Within HISS, TiMoC (R-3m, #166) is found to have a density of states within about 0.2 eV of the Fermi level of 0.573 states/eV per atom. Experiment gives Co2MnSn (Fm-3m) a volume of 13.57 Å³/atom (diffraction). Co2MnSn (Fm-3m, #225) was studied in HSE12s (remark: doubtful), where its volume equals 16 Å³/atom. Within DFT-LDA, ZrSn2O6 (P-31m, #162) is found to have a bulk modulus of 207 GPa. Sc2InN3 (P-3m1, #164) was studied in PET-MAD-S 1.6+D3(BJ) (machine-learned potential), where its volume equals 12 Å³/atom. Within r²SCAN, AcKSe2 (R-3m) (-2% biaxial strain in the (0001) plane) is found to have a lowest optical phonon at the zone centre (negative if imaginary) of 87.44 cm⁻¹, a mean electronic relative permittivity of 4.531, a long-wavelength refractive index (mean over directions) of 2.129 and a birefringence (extraordinary less ordinary index) of -0.228. Within r²SCAN, Ti6C (P-31m) (on the lattice of Ti6N) (remark: without LO-TO splitting) is found to have a highest zone-center phonon frequency of 611 cm-1. Within DFT-LDA, Rb2HgGeSe4 (I-42m, #121) (remark: doubtful) is found to have a hole mass (harmonic mean over directions) of 0.619 m_e. Within r²SCAN, InGa4Al2Sb7 (R3m) is found to have a calculated band gap of 0.3 eV. In experiments on SiSe2 (phase not stated), the formation enthalpy is -177.6 kJ/mol, or -0.6136 eV/atom (single crystal, 298.15 K, fluorine combustion calorimetry). Within DFT-LDA, SiSe2 (P21/c, #14) (remark: doubtful: it includes the strain energy of another functional's geometry) is found to have a formation energy of -0.4 eV/atom. L12 TiAl3 (Pm-3m) was studied in HSE (remark: without LO-TO splitting), where its highest zone-center phonon frequency equals 354 cm-1. Within HSE, SnGe4Si7 (P3m1, #156) is found to have a calculated band gap of 0.3 eV. Within DFT-LDA, InScO2 (R-3m, #166) (remark: without LO-TO splitting) is found to have a highest zone-center phonon frequency of 611 cm-1. Experiment gives ZnV2O6 (C2) a volume of 11.07 Å³/atom (diffraction). Within WC, ZnV2O6 (Amm2, #38) is found to have a volume of 15 Å³/atom. Within HSE, LaY2Fe3Si6 (C2/m) is found to have a volume of 17 Å³/atom. Measurements on Pb3O4 (P42/mbc) find a volume of 18.20 Å³/atom (293 K, diffraction). Pb3O4 (Pbam) was studied in r²SCAN, where its volume equals 17 Å³/atom. Within r2SCAN+SOC, TaNbMo (Imma) is found to have a formation energy of 0.0 eV/atom. Within SG4, Ga4P2AsSb (P3m1, #156) (+2% [1-100] uniaxial strain) (remark: without LO-TO splitting) is found to have a highest zone-center phonon frequency of 359 cm-1. Within GGA-PBEsol, Bi2ZrO5 (Cmc21, #36) is found to have a formation energy of -2.0 eV/atom. Measurements on Ba2LaNbO6 (C2/m) find a volume of 15.61 Å³/atom (300 K, diffraction). Ba2LaNbO6 (I4/m, #87) was studied in PET-OMAD-S (machine-learned potential), where its volume equals 16 Å³/atom. Within DFT-LDA, ThSi2-type BaGe2 is found to have a density of states within about 0.2 eV of the Fermi level of 0.377 states/eV per atom. HfV3P2 (I4mm, #107) (+0.75% (110) biaxial strain) was studied in HSE, where its calculated band gap equals 0.0 eV. Within GGA-PBEsol, V3Mo5 (Im-3m, #229) is found to have a density of states within about 0.2 eV of the Fermi level of 0.538 states/eV per atom, a shear modulus (Hill average) of 95.69 GPa, a Young's modulus (Hill average) of 255.1 GPa, an elastic constant C11 of 445.6 GPa, an elastic constant C12 of 158.8 GPa and an elastic constant C44 of 72.60 GPa. Within PET-MAD-S 1.6 (machine-learned potential), Ba2ZnCu (P4/mmm, #123) is found to have a shear modulus (Hill average) of 13.83 GPa, a Young's modulus (Hill average) of 35.05 GPa, an elastic constant C11 of 41.67 GPa, an elastic constant C12 of 17.45 GPa, an elastic constant C13 of 16.19 GPa and an elastic constant C33 of 43.02 GPa. Within PBEsol+D3(BJ)+SOC, InAl3P2Sb2 (R3m) is found to have a hole mass (harmonic mean over directions) of 0.199 m_e, a shear modulus (Hill average) of 32.11 GPa, a Young's modulus (Hill average) of 83.01 GPa, an elastic constant C11 of 116.0 GPa and an elastic constant C12 of 44.44 GPa. Within EAM (force field), CoNiCu (Imm2, #44) is found to have a lowest optical phonon at the zone centre (negative if imaginary) of 161.5 cm⁻¹. KTlSeS (Ima2, #46) was studied in GGA-PBEsol (remark: doubtful), where its mean electron effective mass equals 0.25 m_e. Ca2Pb3O8 (C2/m, #12) was studied in r²SCAN, where its density equals 6.947 g/cm³, its mean distance to the nearest neighbour equals 2.195 Å, its lattice constant a equals 11.55 Å, its lattice constant b equals 6.624 Å, its lattice constant c equals 5.554 Å and its β of the conventional cell equals 111.0 °. Within PET-MAD-S 1.6 (machine-learned potential), Zn4SeS3 (P-43m) is found to have a volume of 20 Å³/atom. Within r2SCAN+SOC, CsZnInF6 (P312, #149) is found to have a mean electron effective mass of 0.61 m_e. Ba2Zn2SiGe (P-6m2) was studied in HSE, where its density of states within about 0.2 eV of the Fermi level equals 0.167 states/eV per atom. Experiment gives Ga2O3 (C2/m) at ambient pressure a volume of 10.44 Å³/atom (273 K, diffraction). Within GFN1-xTB (tight binding), bixbyite Ga2O3 (under an applied pressure of 6 GPa) is found to have a volume of 10 Å³/atom. WVS3Se (P3m1, #156) was studied in optB88-vdW, where its density of states within about 0.2 eV of the Fermi level equals 0.346 states/eV per atom, its spin polarisation near the Fermi level equals -46.35 % and its largest spin moment on one atom equals 0.698 μB.